HfN (#186) by PBEsol => mean atomic volume 14.4 Å³ per atom [experimental value: HfN (Fm-3m): volume 11.53 Å³/atom (diffraction)]
Cd2ZnTe3 (#8) by BLYP+D3 => computed VBM–CBM gap 0.59 eV